First-principles data

crystal; symmetry; case; method; remark; result; lab value
HfTaB2; P4/mmm; N substituting for B (next to 4 Hf and 2 Ta), 1 in 16; PBEsol; -; N(E) within ~0.4 eV of E_F 0.305 states/eV per atom; -
inverse Heusler AlCoCr2; -; -; PBE; doubtful; "unit-cell parameter a 5.729 angstrom; D_calc 6.710 g/cm3; avg. NN distance r_NN 2.481 angstrom; min. internuclear distance 2.481 angstrom"; a = 5.784 Å (room-temperature XRD)
Al4PdZn; R-3m; neutral zinc antisite on the palladium site (Zn_Pd), cell size N_atoms = 24; r2SCAN; -; N(E) within ~0.4 eV of E_F 0.278 states/eV per atom; -
AlBN2; -; (11-20) film, about 8 Å thick ({110} on the underlying cubic axes), with Sc for the outermost Al; PBEsol0; -; electron affinity χ 0.75 eV; -
WS2 (tungsten disulphide); -; neutral sulfur antisite on the tungsten site (S_W) in a sheet, cell size N_atoms = 36; HSE06; -; electron affinity χ 4.70 eV; -
Br2Hg3Te2; I213; neutral bromine antisite on the tellurium site (Br_Te), 28 atoms per supercell, pure elements as reference; LDA; doubtful: it includes the strain energy of another functional's geometry; formation energy E_f 0.29 eV; -
Al3As2P; P3m1; (11-20) surface plane, d_slab = 5.9 Å; HSE03; -; computed direct band gap 0.852 eV; -
L11 CoPt; -; (10-10) surface plane, d_slab = 5.5 Å; PBE; -; "N(E) within ~0.2 eV of E_F 1.292 states/eV per atom; DOS spin polarization near E_F -66.88 %; maximum atom-resolved spin moment 2.000 μB"; -
FeMoSi2; P21; (001) surface, 9.4 Å film; PBE; -; "N(E) within ~0.2 eV of E_F 0.886 states/eV per atom; DOS spin polarization near E_F -18.41 %; maximum atom-resolved spin moment 1.558 μB"; -
ordered Ba0.25Sr0.75F2; C2/m; scandium replacing strontium (Sc_Sr) (site 1 of 2), 16.7% Sc substitution; r2SCAN; -; "net spin magnetisation per cell 0.944 μB; maximum atom-resolved spin moment 0.561 μB"; -
MoSi2Ti; Pmn21; (100) surface plane, d_slab = 3.9 Å; PBEsol; -; electron work function 4.51 eV; -
ordered InP0.5As0.5; P-4m2; neutral indium vacancy (V_In), cell size N_atoms = 32; PBE; doubtful: the moment doesn't fit the electron count, so bands are partly filled on this k-mesh; "net spin magnetisation per cell 1.889 μB; maximum atom-resolved spin moment 0.160 μB"; -
zinc-blende ZnS; -; (110) surface plane, d_slab = 7.6 Å; r2SCAN; -; electron affinity χ 3.31 eV; electron affinity 3.8 eV ((110) face, photoemission ionisation energy minus band gap)
Pd4Se; P-421c; (001) surface plane, d_slab = 8.5 Å; LDA; -; computed band gap E_g 0.00 eV; bulk Pd4Se (P-421c): band gap 0 eV (a metal, no gap)
L10 FeNi; -; (110) surface plane, d_slab = 5.3 Å; PBE; -; magnetic moment 1.75 μB/atom; -
MoSeTe; P63mc; 2D sheet, N = 4 layers; LDA; doubtful; electron work function 5.52 eV; -